{"compound": "α-strontium metasilicate", "method": "G0W0 with spin-orbit coupling", "calculated band-gap energy [eV]": 7.8}
{"compound": "VCd2BiO6", "space_group": "Cmc21", "method": "DFT-HSE06", "calculated band-gap energy [eV]": 3.6, "experiment": "band gap = 2.78 eV (powder, 295 K, diffuse reflectance)"}
{"compound": "SnSrS3", "space_group": "Pnma", "method": "an optimally tuned hybrid with spin-orbit coupling", "calculated band-gap energy [eV]": 1.9}
{"compound": "NbTiRbO5", "space_group": "Pnma", "method": "DFT-HSE06", "calculated band-gap energy [eV]": 4.4}